Simulation summary

Within DFT (PBEsol), a sheet of Re2SSe3 is found to have a lattice parameter a of 3.080 Å, a unit-cell edge length b of 5.828 Å, a ⟨d$_{NN}$⟩ of 2.439 Å and a height difference Δz between the highest and lowest atoms of 3.549 Å.
Within DFT (PBEsol), AlGa$_{2}$O$_{6}$Sc [P4/mmm] (at 3 gigapascals) is found to have a lattice parameter a of 3.793 Å, a cell parameter along the c axis of 7.735 Å, a volumetric mass density of 4.587 g cm⁻³, a ⟨d$_{NN}$⟩ of 1.979 Å, a shortest Sc–neighbor distance in the first coordination shell of 1.896 Å and a distance from scandium to the furthest atom in its first coordination sphere of 2.073 Å.
Within DFT (PBE), CsGeI2Br [Pmmm] (at 1 GPa) is found to have a lattice parameter a of 4.374 Å, a unit-cell edge length b of 5.465 Å, a cell parameter along the c axis of 8.055 Å, a volumetric mass density of 4.651 g cm⁻³, a ⟨d$_{NN}$⟩ of 3.105 Å and a shortest I–neighbor distance in the first coordination shell of 3.031 Å.
Within DFT (PBEsol), L10 GaTi [P4/mmm] (+1.6% equibiaxial strain in (001)) is found to have a lattice parameter a of 2.820 Å, a cell parameter along the c axis of 3.857 Å, a volumetric mass density of 6.364 g cm⁻³, a ⟨d$_{NN}$⟩ of 2.774 Å, a shortest Ga–neighbor distance in the first coordination shell of 2.774 Å and a distance from gallium to the furthest atom in its first coordination sphere of 2.820 Å.
Within DFT (PBEsol), O$_{4}$TiV [I$\bar{4}$m2] (+1.2% equibiaxial strain in (110)) is found to have a lattice parameter a of 3.743 Å, a cell parameter along the c axis of 9.475 Å, a volumetric mass density of 4.075 g cm⁻³, a ⟨d$_{NN}$⟩ of 1.913 Å, a shortest V–neighbor distance in the first coordination shell of 1.905 Å and a distance from vanadium to the furthest atom in its first coordination sphere of 1.933 Å.
Within DFT (PBEsol), AuCuSn$_{2}$ [P$\bar{3}$m1] (+1.5% uniaxial deformation along [1$\bar{1}$00]) is found to have a lattice parameter a of 4.268 Å, a cell parameter along the c axis of 5.226 Å, a volumetric mass density of 10.16 g cm⁻³, a ⟨d$_{NN}$⟩ of 2.666 Å, a shortest Cu–neighbor distance in the first coordination shell of 2.613 Å and a distance from copper to the furthest atom in its first coordination sphere of 2.732 Å. In the lab, unstrained AuCuSn2 (P-3m1) shows a = 4.26, c = 5.269 Å (single crystal, X-ray diffraction).
Fe$_{2}$O$_{9}$Se$_{3}$ [P6$_{3}$/m] (+3% uniaxial deformation along [0001]) was studied in r2SCAN meta-GGA (remark: not the ground state), where its lattice parameter a equals 7.853 Å, its cell parameter along the c axis equals 7.567 Å, its volumetric mass density equals 4.049 g cm⁻³, its ⟨d$_{NN}$⟩ equals 1.739 Å, its shortest Se–neighbor distance in the first coordination shell equals 1.699 Å and its distance from selenium to the furthest atom in its first coordination sphere equals 1.735 Å. In the lab, unstrained Fe2O9Se3 (P63/m) shows a = 7.872, c = 7.326 Å (293 K, diffraction).
MoN$_{6}$Nb$_{5}$ [P$\bar{6}$m2] (-0.8% equibiaxial strain in (0001)) was studied in DFT (PBEsol), where its lattice parameter a equals 2.902 Å, its cell parameter along the c axis equals 17.10 Å, its volumetric mass density equals 8.581 g cm⁻³, its ⟨d$_{NN}$⟩ equals 2.193 Å, its shortest N–neighbor distance in the first coordination shell equals 2.168 Å and its distance from nitrogen to the furthest atom in its first coordination sphere equals 2.210 Å.